Simulation summary

According to DFT (r2SCAN), a (010)-oriented monoclinic La3RuSn surface (P21/m, #11) (10.9 Å film) (remark: doubtful: it includes the strain energy of another functional's geometry) has a surface energy of 0.96 J/m². According to DFT (r2SCAN), a neutral Vac_{O} center (next to 1 V) in tetragonal HfV2WO10 (P4, #75) (28-atom cell) has a largest atomic shift in the host crystal of 1.024 Å. According to mBEEF, a (110)-oriented tetragonal Ti2V2Ir surface (I4/mmm, #139) (8.6 Å film) has a work function Φ of 4.56 eV. According to hybrid DFT (HSE06), tetragonal calcium tungsten oxide (I41/a, #88) has an a of 5.272 Å, a lattice parameter c of 11.42 Å, a density ρ of 6.027 g/cm^3, a nearest-neighbor distance averaged over all atoms of 1.899 Å and a mean interatomic distance between calcium and its 8 nearest neighbouring atoms of 2.473 Å. Measurements on it find a = 5.243, c = 11.374 Å (scheelite) and a density of 6.06 g/cm³ (scheelite, 298 K). According to hybrid DFT (HSE06), orthorhombic cobalt(II) chromate (Cmcm, #63) has a maximum local spin moment of 2.682 μ_B. At the r2SCAN+SOC level, trigonal Hf6In2N (P-3m1, #164) (remark: doubtful: it includes the strain energy of another functional's geometry) shows a heat of formation of -0.58 eV atom⁻¹. At the DFT (r2SCAN) level, an Y_{La} center in hexagonal La3MnAlS7 (P63, #173) (1 in 6) (remark: not the ground state) shows a calculated largest gap near EF of 1.410 eV and a calculated highest occupied to lowest unoccupied eigenvalue gap of 1.410 eV. According to DFT-LDA, the (101) surface of Pt4AgCu5 (P4/mmm) (10.8 Å film) has a work function Φ of 5.10 eV. At the DFT (r2SCAN) level, a Mo_{Zr} center (5-fold site) in triclinic Zr4N3 (P-1, #2) (1 in 16) shows a N(E) within ~0.4 eV of EF of 0.409 states/eV per atom. At the HISS level, HfVSn2O8 (Immm) shows a cell volume per atom of 11.4 Å3/atom. At the DFT (r2SCAN) level, trigonal In5GaP2As4 (P3m1, #156) shows an a of 4.220 Å and a lattice parameter c of 20.72 Å. According to vdW-DF-cx, the (010) surface of Bi3SbTe2 (C2/c) (13.9 Å film) has a work function Φ of 3.76 eV. At the r2SCAN+SOC level, the (100) surface of V7Ge (I4/mmm) (10.5 Å film) (remark: doubtful: it includes the strain energy of another functional's geometry) shows a surface energy of 2.53 J/m². According to r2SCAN+rVV10, a (10-10)-oriented hexagonal RhNiP surface (P-62m, #189) (5.1 Å film) has a N(E) within ~0.2 eV of EF of 0.672 states/eV per atom. At the HISS level, a (010)-oriented monoclinic HfMnO4 surface (P2/c, #13) (10.3 Å film) (remark: not the ground state) shows an EA of 5.95 eV. At the r2SCAN+D3(BJ) level, a sheet of monoclinic Bi2In2Sb2Te9 (C2/m, #12) (1 layer) shows a calculated energy band gap of 0.51 eV. At the DFT (r2SCAN) level, RhAuIn4 (P4/mmm) shows a heat of formation of -0.37 eV atom⁻¹. At the HISS level, β-aluminium titanate shows a calculated largest gap near EF of 5.563 eV and a calculated highest occupied to lowest unoccupied eigenvalue gap of 5.563 eV. At the hybrid DFT (HSE06) level, a sheet of ZrTeS4 shows an ionisation energy of 6.45 eV. According to PET-OMAD-S (machine-learned potential), PtCu6 (R-3) has a cell volume per atom of 11.9 Å3/atom. At the PET-OMAD-S (machine-learned potential) level, orthorhombic ZrTa2MoSi2 (Fmm2, #42) shows a cell volume per atom of 16.1 Å3/atom. According to DFT (r2SCAN), rhombohedral nickel monotelluride (R3m, #160) has a calculated energy band gap of 0.00 eV. According to PET-OMat-S (machine-learned potential), tetragonal ZrVN2 (P4/mmm, #123) has a mixing energy relative to ZrN and VN in the Fm-3m structure of 107.0 meV per atom. At the DFT (PBEsol) level, the (10-11) surface of In2Te3 (R-3c) (12.2 Å film) shows a calculated energy band gap of 0.26 eV. In the lab, bulk In2Te3 (F-43m) shows a band gap of 1.03 eV (polycrystal, spectroscopic ellipsometry).